First-principles data

## ordered W0.5Mo0.5O3 (P4/n)
DFT-PBE results
remark: doubtful
orientationally averaged effective hole mass (harmonic average): 3.154 m_e

## LiMgHBr2 (P2/m)
DFT-PBEsol results
remark: doubtful
orientationally averaged effective hole mass (harmonic average): 1.263 m_e

## ordered Ge0.25Si0.75O2 (P3), under biaxial strain of -1% in the (0001) plane
DFT-PBE results
orientationally averaged effective hole mass (harmonic average): 1.940 m_e
strain energy per atom: 0.957 meV per atom
mean biaxial stress (tension positive): -0.696 GPa

## LaCuOSe (P4/nmm), under biaxial strain of -1% in the (110) plane
DFT-PBEsol results
orientationally averaged effective hole mass (harmonic average): 0.569 m_e
strain energy per atom: 1.674 meV per atom
mean biaxial stress (tension positive): -1.457 GPa
lab value: LaCuOSe (P4/nmm): hole mass = 1.6 m_e (1.7e+21 carriers per cm³, 298 K, Mg-doped, degenerate p-type, epitaxial film, free-carrier absorption)

## Sc2AsPO8 (I-4m2), under biaxial strain of -1.5% in the (001) plane
DFT (r2SCAN) results
orientationally averaged effective hole mass (harmonic average): 2.655 m_e
strain energy per atom: 4.871 meV per atom
mean biaxial stress (tension positive): -4.386 GPa

## cubic SrTiO3 (Pm-3m), +1.5% [111] uniaxial strain
rSCAN results
orientationally averaged effective hole mass (harmonic average): 1.189 m_e

## CdZnW2O8 (P2), under biaxial strain of +1.5% in the (100) plane
DFT-PBE results
remark: doubtful
orientationally averaged effective hole mass (harmonic average): 1.150 m_e

## ordered Rb0.5Li0.5Se (P6_3/mmc), constrained to the KLiSe2 lattice
DFT-PBEsol results
orientationally averaged effective hole mass (harmonic average): 0.872 m_e

## rhombohedral BaTiO3, +1.5% [0001] uniaxial strain
PW91 results
orientationally averaged effective hole mass (harmonic average): 1.202 m_e

## InAlPAs (Pmm2)
PBEsol+D3(BJ) results
orientationally averaged effective hole mass (harmonic average): 0.193 m_e

## Ba3ZrTi2O9 (P4/mmm)
DFT-PBEsol results
remark: doubtful
orientationally averaged effective hole mass (harmonic average): 1.242 m_e

## AsI3 (R-3), under 1 GPa pressure
rev-vdW-DF2 results
orientationally averaged effective hole mass (harmonic average): 0.798 m_e

## Hf2ZrGeO8 (P2/m), under biaxial strain of -0.5% in the (001) plane
DFT (r2SCAN) results
orientationally averaged effective hole mass (harmonic average): 1.907 m_e
strain energy per atom: 0.652 meV per atom
mean biaxial stress (tension positive): -1.597 GPa

## Pb2HfZrO6 (P4/mmm)
LAK results
remark: doubtful
orientationally averaged effective hole mass (harmonic average): 1.702 m_e

## willemite-II Si3N4, under biaxial strain of -1.5% in the (110) plane
GFN1-xTB (tight binding) results
remark: doubtful
orientationally averaged effective hole mass (harmonic average): 2.290 m_e

## Mg7S6Se (Imm2)
DFT (r2SCAN) results
orientationally averaged effective hole mass (harmonic average): 0.862 m_e

## HfZrTi2O8 (Cm), +1.12% [010]/[100] shear strain
DFT-PBEsol results
remark: doubtful
orientationally averaged effective hole mass (harmonic average): 4.479 m_e

## Ba2YNbO6 (Fm-3m), +1.5% uniaxial strain along [111]
PW91 results
remark: doubtful
orientationally averaged effective hole mass (harmonic average): 1.446 m_e

## CdHgPCl (Pmm2), under biaxial strain of -2.4% in the (010) plane
r2SCAN+rVV10 results
remark: doubtful
orientationally averaged effective hole mass (harmonic average): 0.471 m_e

## CrPS4 (C2/m), under biaxial strain of -2.25% in the (001) plane
rev-vdW-DF2 results
orientationally averaged effective hole mass (harmonic average): 1.078 m_e
maximum spin magnetic moment on a single atom: 2.744 Bohr magnetons
strain energy per atom: 8.295 meV per atom
mean biaxial stress (tension positive): -2.929 GPa
lab value: CrPS4 (C2/m): ordered moment = 2.8 μB (for Cr, give or take 0.1, at 3 K, by neutron diffraction, on a powder)

## ZnBi2PbO6 (R3)
DFT (r2SCAN) results
orientationally averaged effective hole mass (harmonic average): 2.522 m_e

## ordered GaSe0.75S0.25 (P3m1)
rev-vdW-DF2 results
orientationally averaged effective hole mass (harmonic average): 0.240 m_e

## Sc2In2GaN5 (R3m), under biaxial strain of +0.5% in the (0001) plane
DFT-PBEsol results
orientationally averaged effective hole mass (harmonic average): 0.452 m_e
strain energy per atom: 0.755 meV per atom
mean biaxial stress (tension positive): 2.212 GPa

## Mg3ZnSn2O8 (R-3m), under uniaxial strain of +1.6% in the [0001] direction, other dimensions fixed
DFT-PBEsol results
remark: doubtful
orientationally averaged effective hole mass (harmonic average): 1.886 m_e